DD-RSH-CAM predicts that InPO4 (P6222, #180) has a calculated min. direct gap of 8.264 eV.
DFT-PBEsol gives Rb2Au2SeS5 (C2, #5) (same cell size and shape as K2Au2SeS5) a calculated min. direct gap of 1.546 eV.
hybrid DFT (HSE06) predicts that ilmenite-type ZnTiO3 (R-3) has a calculated min. direct gap of 4.775 eV. As measured, it has a band gap of 3.1 eV.
hybrid DFT (HSE06) predicts that InBiTa2O8 (I-4) has a calculated min. direct gap of 4.378 eV and a harmonic average of the effective mass of holes over crystal directions of 1.572 m0.
GLLB-SC gives ordered Si0.5Ge0.5O2 (I-4, #82) (shear strain of +1.8% between the [100] and [001] directions) a calculated min. direct gap of 8.550 eV.
evGW0@PBEsol gives Mg3HgS2Se2 (R3m, #160) a calculated min. direct gap of 2.185 eV.
B3LYP predicts that AgBr3 (R-3m, #166) has a calculated min. direct gap of 1.541 eV.
hybrid DFT (HSE06) gives Ti3Si4C7 (R3m, #160) (under 4.5 GPa) a calculated min. direct gap of 1.962 eV and a median photon energy of the optical transitions of 5.040 eV.
hybrid DFT (HSE06) predicts that BaSr2Ti3O9 (P-3m1) has a calculated min. direct gap of 3.514 eV.
evGW0@r2SCAN gives Sc2In2GaN5 (R-3m, #166) a calculated min. direct gap of 2.751 eV.
r2SCAN0 gives CaIn2BaCl6 (R3, #146) (same cell size and shape as CaIn2PbCl6) a calculated min. direct gap of 5.411 eV.
DFT (LDA) predicts that Bi6S2Te7 (C2/m) (-4.5% biaxial strain in the (100) plane, other dimensions held) has a calculated min. direct gap of 0.182 eV.
DFT (r2SCAN) gives K3In2Br5 (I4/mmm, #139) (-2.4% (100) biaxial strain) a calculated min. direct gap of 1.885 eV.
r2SCANh predicts that Mg2HgZnS4 (I-42m, #121) (shear strain of +2.25% between the [100] and [001] directions) has a calculated min. direct gap of 2.758 eV.
hybrid DFT (HSE06) predicts that C40 WSi2 has a calculated min. direct gap of 1.127 eV.
DFT (r2SCAN) predicts that BeHg4Te5 (I-4) (+1.6% biaxial strain in the (001) plane) has a calculated min. direct gap of 0.152 eV.
DFT (r2SCAN) predicts that KAgPtF6 (P312, #149) (-1% (0001) biaxial strain) has a calculated min. direct gap of 2.349 eV.
evGW@r2SCAN gives K2TaNbO6 (R3m, #160) a calculated min. direct gap of 4.123 eV.
ωB97X predicts that RbNa2Au3BiSb (R3m) has a calculated min. direct gap of 4.329 eV.
HSE06+D3(BJ) predicts that C4H5N3O5 (P-1, #2) ((001) biaxial strain, ε∥ = -3.6%, ε⊥ = 0) has a calculated min. direct gap of 3.855 eV.
r2SCAN+D3(BJ) gives MnO3Cl (Cmc21) (at 2 GPa) a calculated min. direct gap of 1.936 eV.
r2SCAN+rVV10 predicts that h-BN (P63/mmc, #194) has a calculated min. direct gap of 4.142 eV. In experiments on BN (hexagonal layered, P63/mmc), the smallest direct gap is 6.36 eV (film, 300 K, photocurrent excitation spectroscopy).
hybrid DFT (HSE06) gives BaSeCl (Immm, #71) a calculated min. direct gap of 2.706 eV.
evGW@r2SCAN gives In5AlGa2PAs7 (Pm, #6) (-4.5% (100) biaxial strain) a calculated min. direct gap of 0.839 eV.
PBE0+SOC gives PbAuF5 (P-1, #2) a calculated min. direct gap of 3.112 eV, a Voigt–Reuss–Hill shear modulus of 7.13 GPa, a VRH-averaged elastic modulus E of 17.24 GPa, a Poisson's ratio νH in the Hill approximation of 0.209, a polycrystalline longitudinal sound velocity of 1.900 km/s and an aggregate shear-wave velocity VS of 1.153 km/s.
r2SCAN+D3(BJ) gives C48H20Cl4 (P-1, #2) (under 2 GPa) a calculated min. direct gap of 2.192 eV.
RS-DDH predicts that C6H4Br2S (P21/c, #14) (under 1 GPa) has a calculated min. direct gap of 4.315 eV.
rVV10 gives ordered CdTe0.375Se0.625 (Cm, #8) a calculated min. direct gap of 0.347 eV.
hybrid DFT (HSE06) gives orthorhombic Cu2CdGeS4 (uniaxial strain ∥ [001]: +1.6%, transverse dimensions constant) a calculated min. direct gap of 1.719 eV, an E_strain of 1.774 meV per atom and a uniaxial stress (+ tensile, − compressive) of 2.109 GPa. As measured, unstrained Cu2CdGeS4 (orthorhombic wurtzite-like, Pmn21) has a band gap of 2.05 eV (quoted from earlier experiment).
DFT-PBEsol gives SrZrTi2O7 (C2, #5) (same cell size and shape as CaZrTi2O7) a calculated min. direct gap of 3.730 eV.
DFT-PBEsol predicts that MgZn3Cd6S2Te8 (P1, #1) has a calculated min. direct gap of 0.674 eV.
WC gives MgGeN2 (R-3m) a calculated min. direct gap of 2.958 eV. In the lab, MgGeN2 (Pna21) shows a band gap of 4.28 eV (film, optical transmittance).